{"formula": "Sc2In3AlN6", "sg": "P3m1, No. 156", "case": "+3.6% biaxial strain in the (0001) plane, other dimensions held", "xc": "AK13", "computed smallest direct gap [eV]": 1.666}
{"formula": "Bi2SO5", "sg": "P1, No. 1", "case": "at 7.5 GPa", "xc": "rMS-RPBEl", "computed smallest direct gap [eV]": 3.112}
{"formula": "C8H6N2O2Te4", "sg": "P-1, No. 2", "case": "+2% biaxial strain in the (010) plane", "xc": "HSE06+D3(BJ)", "computed smallest direct gap [eV]": 0.217, "energy relative to the unstrained cell [meV/atom]": 0.635, "mean in-plane stress, positive in tension [GPa]": 0.187}
{"formula": "pyrite-type SiO2", "sg": "Pa-3", "experiment": "SiO2 (P42/mnm): optical gap 8.75 eV (single crystal, 290 K, optical absorption threshold)", "xc": "ωB97X", "computed smallest direct gap [eV]": 12.10}
{"formula": "MgCdS2", "sg": "P3m1", "case": "+2% biaxial strain in the (10-10) plane, other dimensions held", "xc": "GLLB-SC", "computed smallest direct gap [eV]": 3.433}
{"formula": "gurimite (barium orthovanadate)", "experiment": "band gap 3.8 eV (powder, diffuse reflectance)", "xc": "PBEsol", "computed smallest direct gap [eV]": 3.885}
{"formula": "Pb4CdTe5", "sg": "I4/mmm, No. 139", "case": "-2% biaxial strain in the (001) plane", "xc": "HSE06", "computed smallest direct gap [eV]": 1.278, "energy relative to the unstrained cell [meV/atom]": 10.28, "mean in-plane stress, positive in tension [GPa]": -2.557}
{"formula": "Cd4ZnS5", "sg": "R3m, No. 160", "case": "+2.4% biaxial strain in the (0001) plane", "xc": "r²SCAN", "computed smallest direct gap [eV]": 1.529}
{"formula": "Mg2Cd5S7", "sg": "R3m, No. 160", "xc": "vdW-DF-cx", "computed smallest direct gap [eV]": 1.562}
{"formula": "CCl2F2", "sg": "Fdd2", "case": "at 1 GPa", "xc": "HSE06+D3", "computed smallest direct gap [eV]": 7.568}
{"formula": "In4Al2P5As", "sg": "P3m1, No. 156", "case": "+0.8% biaxial strain in the (0001) plane", "xc": "vdW-DF-C09", "computed smallest direct gap [eV]": 0.884}
{"formula": "Li2ZnSiS4", "sg": "I-4, No. 82", "xc": "DD-RSH-CAM", "computed smallest direct gap [eV]": 5.132}
{"formula": "Al3GaSe6", "sg": "Cm, No. 8", "case": "+3% biaxial strain in the (001) plane, other dimensions held", "xc": "HSEsol", "computed smallest direct gap [eV]": 2.927}
{"formula": "CaC2", "sg": "I4/mmm", "case": "+3% biaxial strain in the (001) plane", "xc": "B3LYP", "computed smallest direct gap [eV]": 4.341}
{"formula": "SnSiO4", "sg": "Cmmm", "xc": "B1WC", "computed smallest direct gap [eV]": 3.956}
{"formula": "carbon dioxide", "sg": "P4_2/mnm, No. 136", "xc": "SCAN0", "computed smallest direct gap [eV]": 10.00}
{"formula": "CuNbO3", "sg": "P2_1/c, No. 14", "experiment": "CuNbO3 (C2/m): smallest direct gap 2.09 eV (powder, diffuse reflectance)", "xc": "HSE06", "computed smallest direct gap [eV]": 1.971, "median energy of the optical transitions [eV]": 6.014}
{"formula": "Cs4CdSc2Cl12", "sg": "R-3m", "case": "+1.12% shear strain between [11-20] and [1-100]", "xc": "MS0", "computed smallest direct gap [eV]": 4.228}
{"formula": "bismuth disulfide", "sg": "C2/m, No. 12", "case": "+1.6% uniaxial strain along [001]", "xc": "HSE06+D3(BJ)", "computed smallest direct gap [eV]": 1.998}
{"formula": "tetragonal calcium titanium trioxide", "sg": "I4/mcm, No. 140", "case": "+0.75% uniaxial strain along [110]", "experiment": "unstrained CaTiO3 (orthorhombic perovskite, Pnma): smallest direct gap 3.5 eV (Gamma-Gamma, approximate)", "xc": "GW (G0W0@HSE06)", "computed smallest direct gap [eV]": 4.373}
{"formula": "C18H10Cl2O2S2", "sg": "P-1, No. 2", "case": "at 1.5 GPa", "experiment": "C18H10Cl2O2S2 (P-1) at ambient pressure: optical gap 2.08 eV (295 K, optical spectroscopy)", "xc": "HSE06+D3(BJ)", "computed smallest direct gap [eV]": 1.912, "hole mass (harmonic mean over directions) [m_e]": 3.999}
{"formula": "ZrSSe", "sg": "P6_3mc, No. 186", "xc": "r2SCAN+rVV10", "computed smallest direct gap [eV]": 1.529}
{"formula": "Ga4Al2AsSb5", "sg": "C2, No. 5", "case": "-0.5% biaxial strain in the (001) plane", "xc": "PBEsol", "computed smallest direct gap [eV]": 0.468}
{"formula": "alpha-germanium(II) selenide", "sg": "Pnma, No. 62", "case": "-0.75% uniaxial strain along [010]", "experiment": "unstrained GeSe (Pnma): smallest direct gap 1.15 eV (single crystal, room-temperature absorption)", "xc": "rev-vdW-DF2", "computed smallest direct gap [eV]": 0.840}